{"formula": "wurtzite mercuric selenide", "sg": "P6₃mc", "xc": "r2SCAN", "shear modulus (Hill average) [GPa]": 13.28, "Young's modulus (Hill average) [GPa]": 36.58, "elastic constant C11 [GPa]": 68.41, "elastic constant C12 [GPa]": 44.23, "elastic constant C13 [GPa]": 35.43, "elastic constant C33 [GPa]": 80.11, "experiment": "HgSe (F-43m): shear modulus = 14.8 GPa (isotropic average of measured elastic constants)"}
{"formula": "orthorhombic LaCoRhPt₃", "sg": "Imma", "xc": "SevenNet-0 (machine-learned potential)", "remark": "not the ground state", "shear modulus (Hill average) [GPa]": 49.80, "Young's modulus (Hill average) [GPa]": 135.1, "highest zone-centre vibration of the computed cell [cm⁻¹]": 223.1, "energy of mixing from LaRh2Pt3 and LaCo2Pt3 in the Cmmm structure [meV/atom]": -10.81, "Poisson's ratio (Hill average)": 0.356, "longitudinal speed of sound in a polycrystal [km/s]": 4.046}
{"formula": "monoclinic SrMg₂I₆", "sg": "C2/m", "xc": "SevenNet-l3i5+D3(BJ) (machine-learned potential)", "shear modulus (Hill average) [GPa]": 6.99, "Young's modulus (Hill average) [GPa]": 18.13, "Poisson's ratio (Hill average)": 0.297}
{"formula": "hexagonal Y₃CuAl₃Ge₂", "sg": "P-62m", "xc": "PET-OMAD-S (machine-learned potential)", "shear modulus (Hill average) [GPa]": 45.30, "Young's modulus (Hill average) [GPa]": 114.9, "elastic constant C11 [GPa]": 121.9, "elastic constant C12 [GPa]": 65.88, "elastic constant C13 [GPa]": 53.72, "elastic constant C33 [GPa]": 154.8}